{"formula": "BaCaY4O8", "sg": "F-43m", "xc": "DFT (r2SCAN)", "c44 [GPa]": 51.32, "Poisson's ratio (Voigt–Reuss–Hill average)": 0.346, "isotropic aggregate VP [km/s]": 5.994, "vt (polycrystal) [km/s]": 2.909, "Debye characteristic temperature from elastic data [K]": 380.2}
{"formula": "cadmium metastannate", "sg": "R-3, no. 148", "case": "on the lattice of MgSnO3", "xc": "PET-MAD-S 1.6 (machine-learned potential)", "c44 [GPa]": 46.99, "Poisson's ratio (Voigt–Reuss–Hill average)": 0.400, "isotropic aggregate VP [km/s]": 6.260, "vt (polycrystal) [km/s]": 2.552, "Debye characteristic temperature from elastic data [K]": 383.3, "lab value": "unstrained CdSnO3 (perovskite structure, Pnma): longitudinal speed of sound = 6.33 km/s (polycrystal), transverse speed of sound = 3.38 km/s (polycrystal)"}
{"formula": "LiCrTe2", "sg": "P-3m1, no. 164", "xc": "DFT (PBEsol)", "c44 [GPa]": 28.70, "maximum atom-resolved spin moment [μ_B]": 3.016, "Poisson's ratio (Voigt–Reuss–Hill average)": 0.246, "isotropic aggregate VP [km/s]": 3.637, "vt (polycrystal) [km/s]": 2.112, "Debye characteristic temperature from elastic data [K]": 248.3, "lab value": "ordered moment = 3.09 μB (for Cr, 1.8 K, neutron powder diffraction)"}
{"formula": "MgIn2GeN4", "sg": "I-42m", "xc": "PET-OMat-S (machine-learned potential)", "c44 [GPa]": 95.19, "Poisson's ratio (Voigt–Reuss–Hill average)": 0.281, "isotropic aggregate VP [km/s]": 6.197, "vt (polycrystal) [km/s]": 3.418, "Debye characteristic temperature from elastic data [K]": 470.2}
{"formula": "Cd2SeTe", "sg": "R3m, no. 160", "xc": "Stillinger-Weber (force field)", "c44 [GPa]": 22.36, "Poisson's ratio (Voigt–Reuss–Hill average)": 0.282, "isotropic aggregate VP [km/s]": 3.698, "vt (polycrystal) [km/s]": 2.038, "Debye characteristic temperature from elastic data [K]": 215.9}
{"formula": "HfWCSi", "sg": "R3m", "xc": "SevenNet-l3i5 (machine-learned potential)", "c44 [GPa]": 75.13, "Poisson's ratio (Voigt–Reuss–Hill average)": 0.354, "isotropic aggregate VP [km/s]": 4.840, "vt (polycrystal) [km/s]": 2.298, "Debye characteristic temperature from elastic data [K]": 316.9}
{"formula": "RuFe2Al3", "sg": "P4/mmm, no. 123", "xc": "SevenNet-l3i5 (machine-learned potential)", "c44 [GPa]": 104.8, "Poisson's ratio (Voigt–Reuss–Hill average)": 0.286, "isotropic aggregate VP [km/s]": 6.832, "vt (polycrystal) [km/s]": 3.739, "Debye characteristic temperature from elastic data [K]": 538.3}
{"formula": "Mg2CuAl", "sg": "P63/mmc, no. 194", "xc": "EAM (force field)", "c44 [GPa]": 22.08, "Poisson's ratio (Voigt–Reuss–Hill average)": 0.403, "isotropic aggregate VP [km/s]": 5.065, "vt (polycrystal) [km/s]": 2.038, "Debye characteristic temperature from elastic data [K]": 256.4}